| compound | space group | measured | method | net magnetic moment [μB/atom] |
|---|---|---|---|---|
| CoNa2O6Te | Cc, no. 9 | - | r²SCAN+U | 0.00 |
| GeScTi | P4/nmm, no. 129 | - | r2SCAN | 0.00 |
| C8H24N6NiO4 | P-1 | - | r²SCAN+rVV10 | 0.05 |
| Cr6GaSi | Pm-3, no. 200 | - | r2SCAN | 0.00 |
| HfTiCoRh | F-43m | - | r2SCAN | 0.43 |
| FeCoNiPt | Pmmm | Fe0.25Co0.25Ni0.25Pt0.25 (alloy, Fm-3m): saturation moment per atom = 1.464 μB (magnetization isotherm at 50 K) | r2SCAN | 1.51 |
| CrFe2Rh3 | Cmmm, no. 65 | - | r2SCAN | 1.51 |
| EuReN3 | C2/c | - | r2SCAN | 0.00 |
| Zr2WMn3 | R-3m | - | r2SCAN | 0.67 |
| Br6CeCsTl2 | P21/c, no. 14 | - | r²SCAN+U | 0.10 |
| AgInSc4 | C2/m, no. 12 | - | r2SCAN | 0.62 |
| (O2)Bi2F6 | Cmce | - | r²SCAN+rVV10 | 0.00 |
| La2MgRhO6 | P21/c | - | r2SCAN | 0.10 |
| Cl6InMgPu | P-31c, no. 163 | - | r²SCAN+rVV10 | 0.56 |
| Cl4F3Mn2Rb3 | Imm2, no. 44 | - | r²SCAN+U | 0.00 |
| CFe2Nb4 | Fd-3m, no. 227 | - | r2SCAN | 0.00 |
| LiNiS3U | P21/m, no. 11 | - | r2SCAN | 0.17 |
| NiS2Se3Y6 | C2/m, no. 12 | - | r2SCAN | 0.00 |
| Al2V5W | P-4m2, no. 115 | - | r2SCAN | 0.00 |
| Gd3AsS5Cl2 | Cc | - | r2SCAN | 0.64 |
| AgTe4V2 | I41/amd, no. 141 | - | r²SCAN+rVV10 | 0.52 |
| CoNbO6Ta | P42nm, no. 102 | - | r²SCAN+U | 0.00 |
| Cs2Cu(SO4)2·6H2O Tutton's salt | - | - | r2SCAN | 0.03 |
| FeTa3Zr2 | P63/mmc, no. 194 | - | r2SCAN | 0.03 |
| AsLaSc | P4/nmm, no. 129 | - | r²SCAN+rVV10 | 0.32 |
| FePt (iron platinum) | I41/amd, no. 141 | FePt (P4/mmm): saturation moment per atom = 1.7 μB (magnetization) | r2SCAN | 1.80 |
| Na4La3NpTe8 | R-3m | - | r²SCAN+rVV10 | 0.25 |
| Ag3F8Te | C222, no. 21 | - | r2SCAN | 0.08 |
| Ag2Cl6CuZn | P1, no. 1 | - | r2SCAN | 0.10 |
| CaCo4Sn6 | I-42m | - | r2SCAN | 0.00 |
| ordered FeSb1.5As0.5 | Pm, no. 6 | - | r2SCAN | 0.15 |
| Cs3Pu3SnS8 | R-3m | - | r²SCAN+rVV10 | 0.97 |